Calculated properties

Formula & Space group & Case & measured & Theory & Remark & Enthalpy of formation [eV per atom] \\
\hline
CdY$_{2}$Se$_{4}$ & P3m1, No. 156 & P3m1 order with 25% unlike pairs & - & PBE & doubtful: it includes the strain energy of another functional's geometry & -1.2 \\
Al4TiC4 & P-3m1 & - & - & rev-vdW-DF2 & doubtful: it includes the strain energy of another functional's geometry & -0.3 \\
Cu$_{3}$Mo & P$\bar{6}$m2, No. 187 & - & - & r²SCAN & - & 0.2 \\
Ni$_{5}$Pt & P2/m, No. 10 & - & - & PBE & - & 0.0 \\
Sn$_{3}$TiS$_{7}$Se & P3m1, No. 156 & - & - & rev-vdW-DF2 & - & -0.7 \\
CSi$_{7}$ & Pm, No. 6 & - & - & revTPSS & doubtful: it includes the strain energy of another functional's geometry & 0.1 \\
ordered Ge$_{0.5}$Si$_{0.5}$O$_{2}$ & P6$_{3}$mc, No. 186 & - & - & AM05 & doubtful: it includes the strain energy of another functional's geometry & -1.9 \\
MoGeHf & I4mm, No. 107 & - & - & MACE-MPA-0 (machine-learned potential) & - & -0.3 \\
RhCo2Ni & P4/mmm & - & - & WC & doubtful: it includes the strain energy of another functional's geometry & 0.1 \\
SnZnN$_{2}$ & P$\bar{6}$m2, No. 187 & - & - & PET-OMat-S (machine-learned potential) & doubtful: it includes the strain energy of another functional's geometry & 0.7 \\
TeMoO$_{6}$ & I4/m, No. 87 & - & - & PW91 & doubtful: it includes the strain energy of another functional's geometry & -1.3 \\
Al3PAs2 & P3m1 & - & - & MS2 & - & -0.6 \\
CuO & Cmce, No. 64 & - & CuO (monoclinic, C2/c): formation enthalpy = -0.8152 eV/atom & r²SCAN+rVV10 & doubtful: it includes the strain energy of another functional's geometry & -0.6 \\
CoZrSi2 & Pmn21 & - & - & r²SCAN+rVV10 & doubtful: it includes the strain energy of another functional's geometry & -0.6 \\
HfCSi4N8 & Pm & - & - & PET-OMAD-S (machine-learned potential) & - & -0.8 \\
Al$_{2}$BiTiO$_{6}$ & R3, No. 146 & - & - & WC & doubtful: it includes the strain energy of another functional's geometry & -2.5 \\
SrSnZr2O6 & P4/mmm & - & - & LDA & doubtful: it includes the strain energy of another functional's geometry & -3.1 \\
Rh2CuAl2 & P3m1 & - & - & MACE-MPA-0 (machine-learned potential) & - & -0.5 \\
TiSrO$_{3}$ & Amm2, No. 38 & - & TiSrO3 (Pm-3m): formation enthalpy = -1671 kJ/mol (298 K, Kubaschewski's thermochemical tables) & RPBE & doubtful: it includes the strain energy of another functional's geometry & -3.0 \\
scacchite (MnCl$_{2}$) & - & - & formation enthalpy = -482 kJ/mol, or -1.67 eV/atom (298 K) & rev-vdW-DF2 & not the ground state & -1.2 \\
HfCrN$_{2}$ & P4/mmm, No. 123 & - & - & PET-OMat-S (machine-learned potential) & - & -1.1 \\
Cu3Si & Fm-3m & - & Cu3Si (phase not stated): formation enthalpy = -13.6 kJ/mol, or -0.0352 eV/atom & LDA & doubtful: it includes the strain energy of another functional's geometry & 0.0 \\
FeScO$_{3}$ & R$\bar{3}$, No. 148 & - & - & WC & doubtful: it includes the strain energy of another functional's geometry & -2.4 \\
TiW$_{3}$Si$_{5}$ & Cm, No. 8 & - & - & r²SCAN & - & -0.3 \\
CoRuLu$_{2}$C$_{2}$ & Pmmm, No. 47 & - & - & MACE-MPA-0 (machine-learned potential) & - & -0.3 \\
Cr$_{2}$Dy$_{3}$Si$_{2}$As & Cmcm, No. 63 & - & - & PBE & - & -0.7 \\
TiNbCN & P4/mmm & - & - & PBEsol & - & -1.2 \\
GaSc$_{3}$YN$_{5}$ & R3m, No. 160 & - & - & MACE-MPA-0+D3(BJ) (machine-learned potential) & - & -1.6 \\
Ni$_{4}$CdCaO$_{8}$ & F$\bar{4}$3m, No. 216 & - & - & PBE & doubtful: it includes the strain energy of another functional's geometry & -1.1 \\
AlIn$_{5}$P$_{6}$ & P$\bar{4}$m2, No. 115 & - & - & LDA & doubtful: it includes the strain energy of another functional's geometry & -0.3 \\
NiPtCs$_{4}$H$_{4}$ & P4/mmm, No. 123 & - & - & PBE & doubtful: it includes the strain energy of another functional's geometry & -0.1 \\
ordered AlAs$_{0.8}$Sb$_{0.2}$ & R3m, No. 160 & - & - & PBEsol & - & -0.3 \\